First-principles data

Task: estimate the r2SCAN result for Re substituting for Sc in YScO3 [Pnma] (1 in 8).
Answer: net spin moment of the cell 2 μB

Q: What does r2SCAN give for Cu2In3GaTe8 [F222]?
A: The volume is 32.3 Å³/atom.

Q: What does r2SCAN give for a (100) thin film of TiPd (t ≈ 11 Å, outermost Pd atoms replaced with Ni)?
A: The density of states within about 0.2 eV of the Fermi level is 1.121 states/eV per atom.

Q: What does LDA give for a (0 0 1)-oriented orthorhombic Rb2SbF5 surface [Cmcm] (16.9 Å slab)?
A: The electron affinity is 2.28 eV.

Q: What does PET-OMat-S+D3(BJ) (machine-learned potential) give for tetragonal HfTiNiSi2 [I-4m2] (remark: without LO-TO splitting)?
A: The highest zone-center phonon is 533 cm-1.

Q: What does HSE06 give for tetragonal ordered Ba2.5Ca0.5Mg2 [P4/mmm] (remark: doubtful: it includes the strain energy of another functional's geometry)?
A: The formation energy is -0.05 eV/atom.

Task: estimate the r²SCAN+SOC result for a neutral Ca antisite on the Pd site (Ca(Pd)) in tetragonal Ca2PdIn [P4/mmm] (relative to the pure elements, supercell of 32 atoms).
Answer: formation energy 2.14 eV

Task: estimate the r²SCAN+SOC result for a Pt atom occupying a Ni lattice site (Pt(Ni)) (next to 1 Ge, 3 Ni, 6 Ru and 4 Si) in trigonal Ru2Ni5Ge2Si2 [P3m1] (1 out of 15).
Answer: density of states within about 0.4 eV of the Fermi level 0.569 states/eV per atom

Task: estimate the r2SCAN result for a (1 0 0)-oriented tetragonal CoAgAl2 surface [I-4m2] (9.1 Å slab) (remark: doubtful).
Answer: density of states within about 0.2 eV of the Fermi level 0.603 states/eV per atom

Q: What does PET-MAD-S 1.6 (machine-learned potential) give for an Al atom occupying a Sn lattice site (Al(Sn)) (site 2 of 3) in orthorhombic ordered Sn0.6Ge0.4 [F222] (1 out of 18)?
A: The substitution energy is 0.09 eV.

Task: estimate the BLYP result for V2FeS4 [C2/m].
Answer: magnetic moment 0.44 μB/atom

Q: What does PET-OMat-S (machine-learned potential) give for a neutral Ca interstitial (Ca(i)) in orthorhombic Ca5InGa2 [Fmmm] (relative to the pure elements, supercell of 32 atoms)?
A: The formation energy is 0.91 eV.

Q: What does HSE06 give for a (10-10)-oriented hexagonal Pt5Ni surface [P-62m] (8.1 Å slab) (remark: doubtful: the cells may be in different spin or electronic states, so their differences needn't come from the stated change)?
A: The work function is 4.94 eV.

Q: What does r²SCANh give for monoclinic K2ZnTe2 [C2/c]?
A: The computed widest gap near the Fermi level is 2.940 eV and the computed gap between filled and empty levels is 2.940 eV.
As measured, K2ZnTe2 (Ibam) has a band gap of 3.0 eV (powder, optical).

Task: estimate the HSE06 result for tetragonal Rh4Ni2In2BC [I4/mmm].
Answer: computed band gap 0.00 eV

Task: estimate the N12 result for Cd substituting for Zn in BaIrZnIn [R3m] (1 in 8) (remark: doubtful: it includes the strain energy of another functional's geometry).
Answer: substitution energy 0.46 eV

Task: estimate the LDA result for a neutral vacant In site (Vac(In)) (site 2 of 3) in orthorhombic In6AlSb7 [Imm2] (28-atom supercell) (remark: doubtful).
Answer: net spin moment of the cell 0.000 μB and largest spin moment on one atom 0.000 μB

Task: estimate the LDA result for tetragonal LaYAgAl [P4mm].
Answer: density of states within about 0.2 eV of the Fermi level 0.770 states/eV per atom and mean Fermi velocity 3.011 10⁵ m/s

Q: What does r2SCAN give for a Ni atom occupying a Pd lattice site (Ni(Pd)) in cubic Ti6PdSb [Pm-3] (1 out of 4)?
A: The lattice constant a is 5.106 Å, the mean distance from the doped site to its 12 nearest neighbours is 2.799 Å and the change in volume per atom is -0.819 %.

Task: estimate the WC result for a neutral Al antisite on the Sb site (Al(Sb)) (site 7 of 8) in monoclinic ordered In0.375Ga0.5Al0.125Sb [Cm] (relative to the pure elements, supercell of 48 atoms) (remark: doubtful: it includes the strain energy of another functional's geometry).
Answer: formation energy 1.65 eV

Q: What does r²SCAN+SOC give for an In atom occupying an Al lattice site (In(Al)) in tetragonal ZrNb2Al [P4/mmm] (1 out of 8)?
A: The density of states within about 0.4 eV of the Fermi level is 0.892 states/eV per atom.

Task: estimate the r2SCAN result for a Bi atom occupying a Cu lattice site (Bi(Cu)) in tetragonal SrCuO2 (1 out of 8).
Answer: lattice constant a 3.980 Å, lattice constant c 3.450 Å, mean distance from the doped site to its 4 nearest neighbours 2.176 Å and change in volume per atom 3.860 %

Task: estimate the r2SCAN result for a neutral vacant Rb site (Vac(Rb)) in monoclinic Rb2Ag2ZrSe2Te2 [C2] (relative to the pure elements, supercell of 36 atoms).
Answer: formation energy 3.11 eV

Task: estimate the r2SCAN result for a Bi atom occupying a Ge lattice site (Bi(Ge)) (site 2 of 2) in orthorhombic Zn3Ga2Ge3N8 [Cmm2] (1 out of 6).
Answer: lattice constant a 6.476 Å, lattice constant b 6.446 Å, lattice constant c 9.198 Å, mean distance from the doped site to its 4 nearest neighbours 2.217 Å and change in volume per atom 3.793 %